Simulation summary

Ba3AsPO2Se6 [P3m1]; MACE-MPA-0 (machine-learned potential); maximum zone-centre vibrational frequency of the computational cell 995.3 cm⁻¹
enargite-type Cu3SbS4, lithium substitutional on copper (Li_{Cu}) (site 1 of 2), 1 in 12; PBEsol; DOS near E_F (about ±0.4 eV) 0.282 states/eV per atom
Y2Rh3Au [R-3m], neutral vacancy on the yttrium sublattice (V_{Y}), 24-atom cell; r2SCAN; DOS near E_F (about ±0.4 eV) 0.726 states/eV per atom
FrCdI3 [C2/m], (0 0 1)-oriented surface, 6.1 Å film; r2SCAN; surface energy γ 0.06 J/m²
IrNiSi [P4/nmm], neutral vacancy on the iridium sublattice (V_{Ir}), 24-atom cell; MS-B86bl; DOS near E_F (about ±0.4 eV) 0.705 states/eV per atom
ScZr2Fe, (001) thin film, about 8 Å thick (on the ordered crystal's own axes), with Ru for the outermost Fe; HSE06; work function φ 3.61 eV
AlB2-type TiB2 [P6/mmm], Ge substituting for Ti, 1 in 8; HSE06; substitutional energy 7.84 eV
brownmillerite Ca2Al2O5, bismuth substitutional on calcium (Bi_{Ca}), 1 in 8; LDA; net spin magnetic moment per cell 1 μB; maximum local spin moment 0.228 μB
Ti2NbCo [Cmmm]; AM05; DOS near E_F (about ±0.4 eV) 1.033 states/eV per atom
Ba2ScPd4Sb3 [C222], rubidium substitutional on barium (Rb_{Ba}), 1 in 6; PET-MAD-S 1.6 (machine-learned potential); substitutional energy 1.91 eV
NpSbTe [P4/nmm], neutral vacancy on the tellurium sublattice (V_{Te}), 24-atom cell, from the pure elements; r2SCAN (remark: doubtful: it includes the strain energy of another functional's geometry); defect formation energy 2.87 eV
Bi2Se2Te [R3m], two-dimensional crystal, 2 layers; LDA; calculated smallest valence-to-conduction band gap at the same k-point 0.505 eV [lab value: bulk Bi2Se2Te (alloy, R-3m): band gap = 0.25 eV (ARPES at 10-80 K)]